SCAN predicts that LaIr$_2$Ga$_2$ (No. 139) has a calculated band gap of 0.0 eV.
GW (G0W0 from r2SCAN) gives Ca$_2$AlNS$_2$ (No. 36) a calculated band gap of 4.5 eV.
HISS predicts that CaCuO$_2$ (No. 65) (+3% biaxial strain in the (010) plane, other dimensions held) (remark: doubtful) has a calculated band gap of 0.2 eV. When unstrained CaCuO2 (P4/mmm) is measured, the band gap is 1.5 eV.
DFT-r2SCAN predicts that CdGaAlSe2TeS (P1) has a calculated band gap of 2.0 eV.
DFT-PBEsol gives Sc$_3$As$_2$Se (No. 12) (C2/m order) a calculated band gap of 0.0 eV.
HSE12s predicts that Sc$_6$IrCo$_5$ (No. 65) (+3% uniaxial strain along [001]) has a calculated band gap of 0.0 eV.
DD-r2SCANH gives Sc$_2$BiSbO$_8$ (No. 65) a calculated band gap of 2.5 eV.
SOGGA11-X gives CaPb$_2$Hf$_3$O$_9$ (No. 65) a calculated band gap of 6.2 eV.
DFT-HSE06 predicts that ordered ZnTe$_{0.4}$S$_{0.2}$Se$_{0.4}$ (No. 1) (P1 order with 50% unlike pairs) has a calculated band gap of 2.2 eV.
LDA (VWN) gives InGa$_2$ (No. 139) (+3% biaxial strain in the (001) plane) a calculated band gap of 0.0 eV.
DFT-HSE06 predicts that Cs$_6$TeSO$_8$F$_2$ (No. 216) (+1.5% biaxial strain in the (111) plane) has a calculated band gap of 4.1 eV.
MS1 gives V$_4$Mo$_3$Mn$_2$ (No. 164) (at 8 GPa) a calculated band gap of 0.0 eV.
B1WC predicts that BaTi$_2$O$_5$ (No. 62) has a calculated band gap of 4.3 eV. Experiment gives BaTi2O5 (C2) a band gap of 3.4 eV (single crystal, optical absorption edge).
HSE06+D3 gives C$_3$H$_9$ClGe (No. 11) (at 4 GPa) a calculated band gap of 7.1 eV.
DFT-HSE06 gives LiBiSi$_2$O$_6$ (No. 146) a calculated band gap of 4.8 eV.
PBEsol+D3(BJ) gives C26H12S8 (P-1) a calculated band gap of 1.5 eV.
optB88-vdW gives TiNi$_4$Al$_5$ (No. 123) (-1% biaxial strain in the (001) plane) a calculated band gap of 0.0 eV.
evGW0@r2SCAN gives CoTiO$_3$ (No. 62) a calculated band gap of 2.1 eV. Measurements on CoTiO3 (R-3) find a band gap of 2.25 eV.
DFT (LDA) predicts that SbGaSeTe$_2$ (No. 160) (at 2 GPa) has a calculated band gap of 0.0 eV.
DFT-HSE06 gives ordered Mg$_{0.25}$Zn$_{0.75}$Te (No. 215) a calculated band gap of 2.3 eV. As measured, Mg0.25Zn0.75Te (alloy, F-43m) has a band gap of 2.4 eV (UV-vis-NIR transmittance).
MS-B86bl predicts that HfGeN2O (I4mm) has a calculated band gap of 0.0 eV.
vdW-DF gives ordered In$_{0.25}$Ga$_{0.75}$P (No. 156) a calculated band gap of 1.0 eV.
r2SCAN+D3(BJ) predicts that C$_6$H$_2$F$_2$N$_2$O (No. 19) has a calculated band gap of 2.4 eV.
LMBJ gives Tl$_2$PdO$_2$ (No. 71) (remark: doubtful: the gap is so narrow that the bands may be crossed or inverted) a calculated band gap of 0.1 eV.